First-principles data

Formula  Symmetry  System  Functional  Remark  Result  lab value
M'-type dysprosium tantalate  -  -  DFT (PBEsol)  not the ground state  a 5.112 Å; lattice parameter b 5.437 Å; c-axis lattice parameter 5.287 Å; mass density 9.276 g/cc; mean NN distance 1.976 Å; cell angle beta (conventional cell) 96.84 degrees  a = 5.129 Å (300 K, synchrotron powder XRD, on the paper's own axes)
SnRhCuSe4  Imma, #74  Cd atom occupying a Rh lattice site (Cd(Rh)), 1 out of 4  DFT (r2SCAN)  -  a 7.664 Å; lattice parameter b 7.625 Å; c-axis lattice parameter 10.69 Å; mean distance between the dopant and its 6 nearest neighbours 2.755 Å; ΔV/V (per-atom volumes) 2.456 %  -